Computed values

Y11Nb3O24 [P1]
functional: r2SCAN meta-GGA
high-frequency dielectric constant ε∞: 4.27
lattice contribution to the static dielectric constant: 19.1
index of refraction (n): 2.07
refractive index anisotropy (Δn): 0.061
sub-bandgap reflectance: 0.121
electronic dipole polarizability: 63.3 Å³ per formula unit

KPdPS4 [P4_2/mnm]
functional: HSE06 hybrid DFT
high-frequency dielectric constant ε∞: 3.90
index of refraction (n): 1.97
refractive index anisotropy (Δn): 0.309
sub-bandgap reflectance: 0.107
electronic dipole polarizability: 22.4 Å³ per formula unit

brenkite (Ca2(CO3)F2)
functional: r2SCAN meta-GGA
high-frequency dielectric constant ε∞: 2.59
lattice contribution to the static dielectric constant: 11.4
index of refraction (n): 1.61
refractive index anisotropy (Δn): 0.085
sub-bandgap reflectance: 0.055
electronic dipole polarizability: 7.72 Å³ per formula unit
measured: refractive index = 1.525 (brenkite, at 589 nm, least principal value)

MgSiP2 [Pna2_1]
functional: r2SCAN meta-GGA
high-frequency dielectric constant ε∞: 7.68
lattice contribution to the static dielectric constant: 2.37
index of refraction (n): 2.77
refractive index anisotropy (Δn): 0.058
sub-bandgap reflectance: 0.221
electronic dipole polarizability: 13.8 Å³ per formula unit
measured: MgSiP2 (I-42d): electronic permittivity = 7.622 (single crystal, along c, ellipsometry)

BaCuScS3 [Cmcm]
functional: r2SCAN meta-GGA
high-frequency dielectric constant ε∞: 6.88
lattice contribution to the static dielectric constant: 10.6
index of refraction (n): 2.62
refractive index anisotropy (Δn): 0.276
sub-bandgap reflectance: 0.201
electronic dipole polarizability: 20.3 Å³ per formula unit

WSe6ICl6 [P-1]
functional: r2SCAN+U+rVV10 and HSE06
high-frequency dielectric constant ε∞: 5.55
lattice contribution to the static dielectric constant: 5.16
index of refraction (n): 2.36
refractive index anisotropy (Δn): 0.412
sub-bandgap reflectance: 0.163
electronic dipole polarizability: 56.0 Å³ per formula unit

Ho2O2(SO4) [C2/c]
functional: HSE06 hybrid DFT
high-frequency dielectric constant ε∞: 3.39
index of refraction (n): 1.84
refractive index anisotropy (Δn): 0.073
sub-bandgap reflectance: 0.088
electronic dipole polarizability: 11.0 Å³ per formula unit

TaIrGe [F-43m]
functional: HSE06 hybrid DFT
high-frequency dielectric constant ε∞: 15.2
index of refraction (n): 3.90
refractive index anisotropy (Δn): 0.000
sub-bandgap reflectance: 0.351
electronic dipole polarizability: 10.6 Å³ per formula unit